{"formula": "ScGa₃O₆", "sg": "No. 8", "xc": "GGA-PBE", "density ρ [g/cm^3]": 5.011, "⟨dNN⟩ [Å]": 1.900, "lattice parameter a [Å]": 12.73, "unit-cell edge length b [Å]": 3.145, "c-axis length [Å]": 5.953, "angle between the a and c axes of the conventional cell [deg]": 103.2}
{"formula": "ordered Sn₀.₂₅Si₀.₇₅O₂", "sg": "No. 71", "xc": "r²SCAN", "lowest optical phonon frequency at Γ (imaginary shown as negative) [1/cm]": -47.83}
{"formula": "GeS2O6", "sg": "P21/c", "xc": "GGA-PBE", "enthalpy of formation [eV per atom]": -1.22}
{"formula": "YLuSi2O7", "sg": "C2", "case": "at 6 GPa", "xc": "GGA-PBEsol", "average volume per atom [Å³ per atom]": 12.2}
{"formula": "hexagonal WO₃", "sg": "No. 191", "case": "at 8 gigapascals", "xc": "HSE06@PBE", "theoretical band gap Eg [eV]": 2.26, "observed": "WO3 (P6/mmm): band gap = 2.81 eV (nanostructure, UV-vis diffuse reflectance)"}
{"formula": "Pb2ZrTiO6", "sg": "R3m", "xc": "PBE0", "theoretical Eg^dir [eV]": 5.090}
{"formula": "Cu3Au-type Cu₃Pt", "xc": "WC", "average volume per atom [Å³ per atom]": 12.5}
{"formula": "Sn₈AuPd", "sg": "No. 21", "xc": "TPSS", "N(E) within ~0.2 eV of EF [states/eV per atom]": 0.377}
{"formula": "SnZnCdO₄", "sg": "No. 74", "xc": "GGA-PBE", "theoretical band gap Eg [eV]": 0.54}
{"formula": "Ge2SnSiN4", "sg": "I-4", "xc": "r²SCAN", "lattice parameter a [Å]": 5.123, "c-axis length [Å]": 8.524, "density ρ [g/cm^3]": 5.167, "⟨dNN⟩ [Å]": 1.939}
{"formula": "BiSb3Pb4O14", "sg": "R-3m", "xc": "HSE06@PBE", "theoretical Eg^dir [eV]": 2.240}
{"formula": "Mg2SnGeO6", "sg": "R3", "case": "+1.6% uniaxial strain along [1-100], other dimensions held", "xc": "rigid-ion Morse (force field)", "strain energy Es [meV/atom]": 2.717, "axial stress under uniaxial loading (tensile positive) [GPa]": 4.991}
{"formula": "MoW₂O₉", "sg": "No. 65", "case": "+0.75% [001]/[010] shear strain", "xc": "HSE06@PBE", "theoretical band gap Eg [eV]": 1.85}
{"formula": "ZrNb₂O₆", "sg": "No. 71", "case": "-0.75% (001) biaxial strain", "xc": "GGA-PBE", "maximum distance from O to its first-shell neighbors [Å]": 2.557, "strain along the (001) plane normal [%]": 0.824}
{"formula": "TaScBa₂O₆", "sg": "No. 25", "case": "ε_[100] = -3%, uniaxial", "xc": "r²SCAN", "remark": "doubtful", "conduction-band effective mass [m_e]": 0.90}
{"formula": "NiMnP", "sg": "No. 189", "case": "+0.8% (101̄0) biaxial strain", "xc": "LDA", "N(E) within ~0.2 eV of EF [states/eV per atom]": 0.623, "spin polarization near the Fermi level [%]": -55.11, "largest local spin magnetic moment μ_spin [Bohr magnetons]": 2.551}
{"formula": "Hf4Sn2SiGeO16", "sg": "P-4m2", "case": "-0.8% uniaxial strain along [110]", "xc": "r²SCAN", "avg. transverse strain εT [%]": 0.318}
{"formula": "SnTiS₃Se", "case": "isolated sheet, biaxial strain ε∥ = +1%", "xc": "r2SCAN+rVV10", "N(E) within ~0.2 eV of EF [states/eV per atom]": 0.167}
{"formula": "gupeiite (Fe₃Si)", "case": "at 5 gigapascals", "xc": "GGA-PBEsol", "average volume per atom [Å³ per atom]": 10.5, "observed": "Fe3Si (Fm-3m) at ambient pressure: volume = 11.24 Å³/atom (diffraction)"}
{"formula": "Cd₃S₂Se", "sg": "No. 164", "xc": "PET-OMat-S (machine-learned potential)", "arithmetic mean of the Voigt and Reuss shear moduli [GPa]": 32.32, "Hill-averaged Young's modulus [GPa]": 83.47, "elastic stiffness coefficient c11 [GPa]": 109.0, "elastic stiffness coefficient c12 [GPa]": 45.76, "elastic stiffness coefficient c13 [GPa]": 45.44, "elastic stiffness coefficient c33 [GPa]": 108.3}
{"formula": "Li₂SbNbO₆", "sg": "No. 83", "xc": "r²SCAN", "enthalpy of formation [eV per atom]": -2.19}
{"formula": "Mn₃ZnO₇", "sg": "No. 148", "case": "-2% (0001) biaxial strain", "xc": "GGA-PBEsol", "remark": "doubtful", "conduction-band effective mass [m_e]": 3.18}
{"formula": "GeSi3O8", "sg": "C2", "case": "+1.6% uniaxial strain along [010], other dimensions held", "xc": "r²SCAN", "theoretical band gap Eg [eV]": 5.53}
{"formula": "h-MgO", "sg": "P63/mmc", "case": "started as wurtzite", "xc": "LDA", "average volume per atom [Å³ per atom]": 10.7, "observed": "MgO (Fm-3m): volume = 9.28 Å³/atom (77 K, diffraction)"}
{"formula": "BiAgCl₄", "case": "isolated sheet, uniaxial ε = +2% along the shortest lattice translation", "xc": "HSE06@PBE", "electron affinity [eV]": 4.40}
{"formula": "Sc5Al2N7", "sg": "C2/m", "xc": "GGA-PBE", "remark": "doubtful: it includes the strain energy of another functional's geometry", "enthalpy of formation [eV per atom]": -1.84}
{"formula": "FeNa₂O₃", "sg": "No. 36", "case": "+1% (001) biaxial strain", "xc": "PBE0", "remark": "doubtful: the step to a band edge, which was taken from another method's bands, may not hold here", "theoretical Eg^dir [eV]": 2.927}
{"formula": "C36 Co₂Nb", "xc": "MACE-MPA-0 (machine-learned potential)", "average volume per atom [Å³ per atom]": 12.8, "observed": "Co2Nb (Fd-3m): volume = 12.95 Å³/atom (diffraction)"}
{"formula": "CaCl₂", "sg": "No. 225", "case": "+3.38% [110]/[001] shear strain", "xc": "revPBE", "theoretical Eg^dir [eV]": 5.308, "observed": "unstrained CaCl2 (Pnnm): band gap = 10.5 eV (single crystal, XPS and quantum yield)"}
{"formula": "BiK₄AsCl₁₂", "sg": "No. 166", "xc": "MACE-MPA-0 (machine-learned potential)", "average volume per atom [Å³ per atom]": 31.9}
{"formula": "SrGeTi₂O₆", "sg": "No. 99", "xc": "GGA-PBEsol", "average volume per atom [Å³ per atom]": 12.8}
{"formula": "matlockite PbFCl", "case": "at 6 gigapascals", "xc": "r2SCAN+rVV10", "orientationally averaged effective hole mass (harmonic average) [m_e]": 0.819}